DFT results

Within r2SCAN, Cr2AsO6 in P42/mnm is found to have a volume of 9.4 Å³ per atom.
Within r2SCAN, GdPdAl3 in I4mm is found to have a volume of 19.2 Å³ per atom.
Within r2SCAN, LiMnFe2O4 in I-4m2 is found to have a volume of 9.6 Å³ per atom.
Within PBE, AgMnF4 in P-1 is found to have a volume of 15.7 Å³ per atom.
LiMn2F6 in P4_2/mnm was studied in PBE, where its volume equals 11.9 Å³ per atom.
Within r2SCAN, Zr5Sn4 in P6_3/mcm is found to have a volume of 22.3 Å³ per atom.
FeAu3Cl6 in R-3 was studied in r²SCAN+rVV10, where its volume equals 22.9 Å³ per atom.
Within r²SCAN+rVV10, Tl3PS4 in P-1 (treated as non-magnetic) is found to have a volume of 25.8 Å³ per atom. Experiment gives Tl3PS4 (Pnma) a volume of 26.53 Å³/atom (diffraction).
Within r²SCAN+U+rVV10, Mn3O4 in I4_1/amd is found to have a volume of 11.2 Å³ per atom. Measurements on Mn3O4 (I41/amd) find a volume of 11.21 Å³/atom (diffraction).
SnF2 in Fdd2 was studied in HSE06+D3, where its volume equals 18.3 Å³ per atom. As measured, SnF2 (P212121) has a volume of 18.11 Å³/atom (diffraction).
Rb(ClO4)Ne in F-43m was studied in r2SCAN, where its volume equals 16.0 Å³ per atom.
CsCl-type LaIn in Pm-3m was studied in PBE, where its volume equals 31.1 Å³ per atom.
Within r²SCAN+U, Cr3TiO6 in P1 is found to have a volume of 10.0 Å³ per atom.
Na2Mn(SO4)F2 in C2/c was studied in r2SCAN, where its volume equals 12.3 Å³ per atom.
KMnCl4 in Aea2 was studied in r²SCAN+U, where its volume equals 31.0 Å³ per atom.
LuBiCl6 in P2_1/m was studied in r²SCAN+rVV10, where its volume equals 24.0 Å³ per atom.
Within r2SCAN, TcO3 in P6/mmm is found to have a volume of 14.3 Å³ per atom.
Within PBE, CrRe2O6 in P4_2/mnm is found to have a volume of 10.5 Å³ per atom.
YNiSn in Pnma was studied in PBE, where its volume equals 20.6 Å³ per atom. As measured, YNiSn (Pnma) has a volume of 20.30 Å³/atom (diffraction).
Cu2MnBr4 in I-42m was studied in r²SCAN+U+rVV10, where its volume equals 25.2 Å³ per atom.
Within PBE, SrMg2N2 in P-3m1 is found to have a volume of 14.7 Å³ per atom.
Ba3CaP2Cl2 in Cm was studied in r²SCAN+rVV10, where its volume equals 32.3 Å³ per atom.
Cu4Zn3 in R-3m was studied in r2SCAN, where its volume equals 12.3 Å³ per atom.
MnZrF6 in R-3 was studied in r2SCAN, where its volume equals 16.3 Å³ per atom.